Simulation summary

MACE-MPA-0 (machine-learned potential) gives CaCdO<sub>2</sub> in P4/mmm a volume of 15 Å³ per atom.
MEAM (force field) predicts that aluminum nitride (at 10 GPa) has a volume of 10 Å³ per atom. In experiments on AlN (P63mc) at ambient pressure, the volume is 10.43 Å³/atom (diffraction).
DFT (PBEsol) gives Sr<sub>2</sub>ZrPbO<sub>6</sub> in P4/mmm a volume of 15 Å³ per atom.
DFT (PBEsol) gives ordered AlSb<sub>0.25</sub>As<sub>0.75</sub> in P-43m a volume of 24 Å³ per atom.
DFT (PBE) gives TlInSSe in P4/mmm a volume of 26 Å³ per atom.
DFT-LDA predicts that In6Ga2Te7S in Amm2 (at 2 GPa) has a volume of 26 Å³ per atom.
PET-OMat-S (machine-learned potential) predicts that Ni<sub>2</sub>AgSn in Fm-3m (+3.6% biaxial strain in the (110) plane) has a volume of 15 Å³ per atom.
DFT (PBEsol) predicts that V<sub>2</sub>Se<sub>5</sub> in I4/mmm has a volume of 33 Å³ per atom.
MACE-MPA-0 (machine-learned potential) gives ordered W<sub>0.75</sub>Mo<sub>0.25</sub> in R-3m (+2% biaxial strain in the (0001) plane) a volume of 16 Å³ per atom.
MACE-MPA-0+D3(BJ) (machine-learned potential) gives YErV<sub>2</sub>O<sub>8</sub> in I-4 a volume of 12 Å³ per atom.
WC predicts that Sr<sub>2</sub>TiTaO<sub>6</sub> in P4/mmm (-1.5% uniaxial strain along [100]) has a volume of 12 Å³ per atom.
DFT (PBE) predicts that FeNiB<sub>2</sub> in I-4m2 (-1.2% biaxial strain in the (001) plane) has a volume of 8 Å³ per atom.
PBE+U gives Tl3CoMnO8 in P21/m a volume of 17 Å³ per atom.
PET-OMAD-S (machine-learned potential) predicts that YZn<sub>3</sub>PAs<sub>2</sub> in P-6m2 (+1.5% biaxial strain in the (11-20) plane) has a volume of 26 Å³ per atom.
PET-MAD-S 1.6 (machine-learned potential) predicts that Sn<sub>4</sub>Ge<sub>3</sub>Si<sub>5</sub> in Cm (at 8 GPa) has a volume of 24 Å³ per atom.
MACE-MPA-0 (machine-learned potential) predicts that Mn$_2$K$_2$RbF$_7$ in I4/mmm (+1% biaxial strain in the (001) plane) (remark: not the ground state) has a volume of 17 Å³ per atom.